Computed values

compound  symmetry  functional  remark  magnetic moment [Bohr magnetons per atom]  measured
LiEuPSe$_{4}$  Ama2  LDA  in its own antiferromagnetic order  0.00  -
B20 FeGe  P2$_{1}$3  optB86b-vdW  -  0.52  saturation moment per atom = 0.5 μB (cubic B20)
Sr  Fm-3m  PBEsol  -  0.00  -
uvarovite (Ca$_{3}$Cr$_{2}$Si$_{3}$O$_{12}$)  -  PBEsol  in its own antiferromagnetic order  0.00  -
L21 Co$_{2}$MnGe  -  BLYP  -  1.25  saturation moment per atom = 1.232 μB
β-NaFeO$_{2}$  -  rev-vdW-DF2  in its own antiferromagnetic order  0.00  NaFeO2 (R-3m): saturation moment per atom = 1.25 μB (in a saturating field, pulsed-field magnetization to 25 T)
brunogeierite (Fe$_{2}$GeO$_{4}$)  -  optB88-vdW  -  1.14  -
Mn2SiO4  Pnma  BLYP  in its own antiferromagnetic order  0.00  -
CsTi$_{3}$Bi$_{5}$  P6/mmm  SCAN  -  0.00  -
La3S4  I-43d  r2SCAN0  -  0.00  -
VMoO5  P4/n  SCAN  in its own antiferromagnetic order  0.00  -
zircon-type YbVO$_{4}$  -  LAK  -  0.17  -
Cu2CoSnS4  I-42m  LDA  in its own antiferromagnetic order  0.00  -
K2Mn(SO4)2·2H2O  P-1  AM05  in its own antiferromagnetic order  0.00  -
Ca$_{3}$Fe$_{2}$Si$_{3}$O$_{12}$  Ia-3d  rev-vdW-DF2  in its own antiferromagnetic order  0.00  -
rock-salt EuTe  -  rev-vdW-DF2  -  3.50  -
spinel CdCr2O4  Fd-3m  PBE+D3  in its own antiferromagnetic order  0.00  -
Cr2AlC MAX phase  P63/mmc  r2SCANh  -  0.03  -
Heusler Co2FeGe  Fm-3m  MS2  -  1.49  saturation moment per atom = 1.425 μB (full-Heusler)
Ni$_{2}$NbAl  Fm-3m  revTPSS  -  0.00  -
Cr$_{2}$N  P-31m  HSEsol  -  0.04  -
MoBr3  Pmmn  r2SCAN0  in its own antiferromagnetic order  0.00  -
thortveitite-type Mn2P2O7  C2/m  revPBE  in its own antiferromagnetic order  0.00  -
1T-CrTe$_{2}$  -  r2SCAN+D3  D3 may have made this false  0.85  saturation moment per atom = 0.7 μB (magnetisation)